Simulation summary

- RbIBr6 in R-3m: DFT (PBEsol) bulk modulus B0 11 GPa
- Hf4NiAs in P4/mcc: DFT (PBEsol) bulk modulus B0 142 GPa
- C6H6Ga2F2O4 in P-1: rVV10 bulk modulus B0 23 GPa
- CoRu2Pd in P4/mmm: MACE-MPA-0 (machine-learned potential) bulk modulus B0 258 GPa
- MoP2 in Cmc21: hybrid DFT (HSE06) bulk modulus B0 196 GPa [experimental value: bulk modulus 238 GPa (equation-of-state fit to compression data)]
- GaLiS2 in Amm2: PET-OMat-S (machine-learned potential) bulk modulus B0 39 GPa
- AuIn4 in I41/a: MACE-MPA-0 (machine-learned potential) bulk modulus B0 40 GPa
- CaGeTe2 in P4/mmm: hybrid DFT (HSE06) bulk modulus B0 45 GPa
- PbZn2O3 in Immm: SevenNet-0 (machine-learned potential) bulk modulus B0 124 GPa
- skippenite (Bi2Se2Te) in R-3m: r2SCAN+D3(BJ) bulk modulus B0 33 GPa
- Cu5Ni6Ru in Immm: SevenNet-l3i5 (machine-learned potential) bulk modulus B0 174 GPa
- MgAu2Ga in Fm-3m: PET-OMat-S (machine-learned potential) bulk modulus B0 81 GPa